{"compound": "silver nitrite", "space_group": "Imm2", "method": "r2SCAN+D3(BJ)", "ΔE_f [eV per atom]": -0.15, "expt.": "formation enthalpy -10.77 kcal/mol (298 K)"}
{"compound": "ordered Al0.75In0.25N", "space_group": "Pmmm", "method": "WC", "ΔE_f [eV per atom]": -0.81}
{"compound": "Ca2Si2AsP2Br3", "space_group": "Cm", "method": "DFT (PBEsol)", "ΔE_f [eV per atom]": -0.71}
{"compound": "In2GaP2As", "space_group": "Cm", "method": "PET-OMAD-S (machine-learned potential)", "ΔE_f [eV per atom]": -0.24}
{"compound": "CuCdSn2O6", "space_group": "R3", "method": "SevenNet-0 (machine-learned potential)", "ΔE_f [eV per atom]": -1.27}
{"compound": "MgZn2O3", "space_group": "Cmc2_1", "method": "WC", "remark": "doubtful: it includes the strain energy of another functional's geometry", "ΔE_f [eV per atom]": -1.92}
{"compound": "K2NaTaNb2O9", "space_group": "Pm", "method": "DFT (PBEsol)", "ΔE_f [eV per atom]": -2.66}
{"compound": "CdCl2", "space_group": "R-3m", "method": "r2SCAN+D3(BJ)", "remark": "doubtful: it includes the strain energy of another functional's geometry", "ΔE_f [eV per atom]": -1.41, "expt.": "formation enthalpy -93.6 kcal/mol (CdCl2 type, 298 K)"}
{"compound": "boron antimonide", "space_group": "F-43m", "method": "DFT (PBEsol)", "ΔE_f [eV per atom]": 0.37}
{"compound": "ordered Hf0.5Zr0.5N", "space_group": "P-6m2", "method": "DFT (PBE)", "remark": "doubtful: it includes the strain energy of another functional's geometry", "ΔE_f [eV per atom]": -1.87}
{"compound": "KNi2S2", "space_group": "I4/mmm", "method": "PET-OMat-S (machine-learned potential)", "ΔE_f [eV per atom]": -0.59}
{"compound": "HfSiO4", "space_group": "I41/amd", "method": "SevenNet-0 (machine-learned potential)", "ΔE_f [eV per atom]": -3.23, "expt.": "formation enthalpy -2050 kJ/mol (powder, 298 K, drop solution calorimetry)"}
{"compound": "Be3ZnS2Te2", "space_group": "R3m", "method": "r2SCAN meta-GGA", "ΔE_f [eV per atom]": -0.71}
{"compound": "ScIn3O6", "space_group": "R3", "method": "DFT (PBE)", "ΔE_f [eV per atom]": -2.04}
{"compound": "SrCuP", "space_group": "P6_3/mmc", "method": "DFT (PBE)", "ΔE_f [eV per atom]": -0.84}
{"compound": "ordered Sc0.5Al0.5N", "space_group": "Pmm2", "method": "DFT (PBEsol)", "ΔE_f [eV per atom]": -1.63}